Crystal & Space group & observed & Functional & Remark & Result \\
\hline
L21 AlFeCo2 & - & CoFe0.5Al0.5 (Pm-3m): ordered moment 2.68 μB (film, 10 nm, for Fe, 300 K, XMCD sum rules) & GGA-PBEsol & - & mean Fermi speed 5.891 10⁵ m/s; maximum spin magnetic moment on a single atom 2.683 Bohr magnetons; energy per atom referenced to the Cmcm structure -25.80 meV atom⁻¹ \\
Ga3Y & Pm-3m, cubic & - & GGA-PBEsol & doubtful & mean Fermi speed 6.490 10⁵ m/s \\